DFT results

We ran DFT-HSE06 on trigonal Cd1 Hg1 S2 (space group P3m1) and found that its calculated VBM–CBM gap is 1.23 eV.
When Li2O (Fm-3m) is measured, the band gap is 8.0 eV. When Li2O (space group Pn-3m) is calculated with optB88-vdW, the calculated VBM–CBM gap is 2.72 eV.
When Si5C4Ge (space group I-4m2) (+0.5% uniaxial strain along [001]) is calculated with SCAN, the calculated VBM–CBM gap is 0.00 eV.
Experiment gives unstrained CaS (Fm-3m) a band gap of 4.41 eV. We ran B3PW91 on rock-salt CaS (space group Fm-3m) (+6.75% shear strain between [110] and [001]) and found that its calculated VBM–CBM gap is 4.07 eV.